{"formula": "IMoP", "sg": "#186", "case": "Se-on-I substitution (Se_I), 25% Se doping", "xc": "PBE+D3(BJ)", "a [Å]": 3.314, "c-axis length [Å]": 12.25, "average distance from the dopant site to its 3 nearest neighbors [Å]": 2.549, "lattice volume change on a per-atom basis [%]": -2.340}
{"formula": "Co3CrSi4", "sg": "#146", "case": "neutral vacant Co site (Va_Co), 32 atoms per supercell", "xc": "r²SCAN", "remark": "doubtful", "net magnetic moment of the simulation cell (spin only) [Bohr magnetons]": 10.22}
{"formula": "CaCl4Mg", "sg": "#12", "xc": "PBE+D3(BJ)", "a [Å]": 13.36, "b-axis length [Å]": 3.836, "c-axis length [Å]": 6.706}
{"formula": "Ga6N3P2As", "sg": "P1", "case": "neutral Ga vacancy (site 1 of 6), 24-atom cell", "xc": "PBEsol+D3(BJ)", "density of electronic states g(E) within roughly 0.4 eV on either side of the Fermi level [states/eV per atom]": 0.205}
{"formula": "GeSiSn", "sg": "#156", "case": "neutral antisite Ge on the Si sublattice (Ge_Si) (next to 3 Ge and 1 Sn), 24-site supercell, all Δμ = 0 relative to the elemental phases", "xc": "GGA-PBEsol", "formation energy [eV]": -0.21}
{"formula": "umangite (Cu3Se2)", "case": "(100)-oriented surface, slab thickness = 9.4 Å", "xc": "vdW-DF2", "calculated E_g [eV]": 0.00}
{"formula": "Ni3Pt", "sg": "#12", "xc": "PET-OMat-S (machine-learned potential)", "cell volume per atom [Å³ per atom]": 12.1}
{"formula": "GeNiPdSi", "sg": "#11", "case": "neutral vacant Ni site (Va_Ni), 32 atoms per supercell", "xc": "r²SCAN", "density of electronic states g(E) within roughly 0.4 eV on either side of the Fermi level [states/eV per atom]": 0.314}
{"formula": "w-AlN", "case": "(11-20)-oriented surface, slab thickness = 6.3 Å", "xc": "GGA-PBEsol", "remark": "doubtful: it includes the strain energy of another functional's geometry", "surface energy σ [J/m2]": 2.37}
{"formula": "tetragonal AsFe2", "sg": "#129", "case": "(100)-oriented surface, slab thickness = 7.3 Å", "xc": "r²SCAN", "work function Φ [eV]": 4.65}
{"formula": "ordered GaSe0.625S0.375", "case": "free-standing 2D crystal", "xc": "r²SCAN", "a [Å]": 3.701, "b-axis length [Å]": 12.81, "mean nearest-neighbour distance [Å]": 2.390, "thickness excluding van der Waals radii [Å]": 4.838, "average distance from S to its 3 nearest neighbors [Å]": 2.350}
{"formula": "rutile (O2Ti)", "case": "(110)-oriented surface, slab thickness = 12.9 Å", "xc": "RPBE", "valence band maximum below the vacuum level [eV]": 7.23, "lab value": "ionisation energy = 8.2 eV ((110) face)"}